Calculated properties

* CoMnHf<sub>2</sub> in P4/mmm, P4/mmm ordered phase, 67% dissimilar pairs: DFT-r2SCAN near-Fermi-level density of states (DOS, window half-width ≈ 0.4 eV) 0.579 states/eV per atom
* CrPt2CoO4 in C2/m: DFT-PBEsol largest local magnetic moment (spin contribution) 2.659 μB
* CoIrMo<sub>2</sub> in P3m1, +1% biaxial (0001) strain at constant perpendicular cell length: DFT-PBEsol near-Fermi-level density of states (DOS, window half-width ≈ 0.2 eV) 0.993 states/eV per atom, mean carrier speed at the Fermi energy 3.415 10⁵ m/s, spin polarization near E<sub>F</sub> -18.89 %, largest local magnetic moment (spin contribution) 0.767 μB, strain energy 5.467 meV per atom, average in-plane stress (tensile positive) 6.455 GPa
* Cu2O in Pn-3m, +4.5% uniaxial strain along [110]: DFT-PBE theoretical energy gap 0.3 eV; vs lab value: unstrained Cu2O (cuprite, Pn-3m): band gap 2.17 eV
* layered perovskite Ta<sub>2</sub>SrLi<sub>2</sub>O<sub>7</sub> in I4/mmm, ε<sub>biax</sub> = +2.4% in the (001) plane: DFT-r2SCAN theoretical lowest direct band-gap energy E<sub>dir</sub> 3.008 eV; vs lab value: Ta2SrLi2O7 (Cmcm): optical gap 3.9 eV (roughly, at an unstated temperature, by diffuse reflectance, on a powder)
* Ru, ε<sub>biax</sub> = -1.6% in the (10-10) plane: RPBE theoretical energy gap 0.0 eV; vs lab value: unstrained Ru (hexagonal, P63/mmc): band gap 0 eV (a metal, no gap)
* SnPtHf in F-43m, in the TiPtSn lattice: DFT-PBE static k value 19
* Ag<sub>2</sub>Na<sub>3</sub>F<sub>5</sub> in Immm, -2% [001] uniaxial strain: DFT-PBE atomic volume 14 Å³/atom
* CrMoN2 in P-3m1, -2% biaxial strain in the (10-10) plane: DFT-PBE (remark: doubtful) near-Fermi-level density of states (DOS, window half-width ≈ 0.2 eV) 0.668 states/eV per atom, mean carrier speed at the Fermi energy 4.309 10⁵ m/s, strain energy 18.46 meV per atom, average in-plane stress (tensile positive) -16.10 GPa
* AlGaSc<sub>2</sub>O<sub>6</sub> in Cm: HSEsol theoretical lowest direct band-gap energy E<sub>dir</sub> 4.507 eV
* Ga<sub>2</sub>NiLi in Fm-3m: DFT-PBEsol near-Fermi-level density of states (DOS, window half-width ≈ 0.2 eV) 0.242 states/eV per atom, mean carrier speed at the Fermi energy 9.774 10⁵ m/s
* In2PSb in R3m: PBE+D3(BJ) (remark: doubtful) near-Fermi-level density of states (DOS, window half-width ≈ 0.2 eV) 0.043 states/eV per atom
* ZnMg<sub>2</sub>O<sub>3</sub> in P6<sub>3</sub>mc: DFT-PBEsol total energy with respect to the P3m1 configuration with 17% unlike-atom pairs -2.657 meV per atom
* CuInO in Cmme: DFT-PBEsol a-axis lattice constant 5.944 Å, lattice parameter b 8.507 Å, density 6.321 g/cm^3, mean distance to the closest neighbouring atom 1.992 Å
* cubic perovskite GeTiO<sub>3</sub>: WC (remark: doubtful) hole eff. mass (directional harmonic avg.) 1.843 m_e
* B2 ZnPd in Pm-3m: SevenNet-l3i5 (machine-learned potential) formation energy per atom -0.6 eV atom⁻¹
* NaCa2LaTi4O12 in P-42m, +1.6% biaxial strain in the (100) plane: vdW-DF-cx theoretical energy gap 1.8 eV
* Ga<sub>3</sub>PAs<sub>2</sub> in P3m1, ε<sub>biax</sub> = -0.75% in the (0001) plane: GFN1-xTB (tight binding) (remark: without LO-TO splitting) highest optical phonon frequency at Γ 313 cm^-1
* LiLaTa2O7 in I-4m2: DFT-PBEsol electron effective mass m* 0.51 m_e
* PbRuO3 in Pm-3m: DFT-PBEsol near-Fermi-level density of states (DOS, window half-width ≈ 0.2 eV) 0.590 states/eV per atom, spin polarization near E<sub>F</sub> -1.60 %, largest local magnetic moment (spin contribution) 0.994 μB
* SnCs<sub>2</sub>Br<sub>4</sub>Cl<sub>2</sub> in I4/mmm: DFT (LDA) formation energy per atom -1.6 eV atom⁻¹
* AlFeO<sub>2</sub>Cl<sub>2</sub>, 2D sheet: revPBE (remark: not the ground state) near-Fermi-level density of states (DOS, window half-width ≈ 0.2 eV) 0.249 states/eV per atom, spin polarization near E<sub>F</sub> -12.77 %, largest local magnetic moment (spin contribution) 3.615 μB
* Cu<sub>3</sub>AuO<sub>2</sub> in R-3m: MACE-MPA-0 (machine-learned potential) shear modulus (VRH average) 4.54 GPa, E<sub>VRH</sub> 13.40 GPa, elastic stiffness coefficient c<sub>11</sub> 97.02 GPa, elastic stiffness coefficient c<sub>12</sub> 82.33 GPa, elastic stiffness coefficient c<sub>13</sub> 83.90 GPa, elastic stiffness coefficient c<sub>33</sub> 107.1 GPa
* hexagonal Al2 Ga1 In1 S6 in P6̄m2, no. 187: MACE-MPA-0 (machine-learned potential) formation energy per atom -0.6 eV atom⁻¹
* CdHgPBr in Pmm2, +1.5% uniaxial strain along [010], other dimensions held: HSE06@PBE theoretical lowest direct band-gap energy E<sub>dir</sub> 1.798 eV
* BaSrTi₂Se₆ in P4/mmm, at 4 GPa: DFT-PBE volume change -5.649 %
* Mn<sub>6</sub>Li<sub>2</sub>NaO<sub>12</sub> in P-3: PBE+U formation energy per atom -2.0 eV atom⁻¹
* PbSnGeSi in Pmm2, ε<sub>biax</sub> = -3% in the (001) plane: DFT-PBEsol a-axis lattice constant 4.213 Å, lattice parameter b 4.219 Å, length of lattice vector c 19.03 Å, density 6.285 g/cm^3, mean distance to the closest neighbouring atom 2.623 Å, shortest Pb–neighbor distance in the first coordination shell 2.645 Å
* WNbS<sub>4</sub> in Cm: PBE+D3(BJ) atomic volume 18 Å³/atom
* Co2RuCu in P-6m2: DFT-PBE magnetization M 0.7 μB per atom
* GeS in F-43m: PET-OMat-S (machine-learned potential) (remark: doubtful: it includes the strain energy of another functional's geometry) formation energy per atom 0.0 eV atom⁻¹; vs lab value: GeS (orthorhombic, Pnma): formation enthalpy -69 kJ/mol
* fluorite-type CuAl<sub>2</sub>, at a pressure of 10 GPa: PBE+D3 near-Fermi-level density of states (DOS, window half-width ≈ 0.2 eV) 0.268 states/eV per atom, mean carrier speed at the Fermi energy 11.59 10⁵ m/s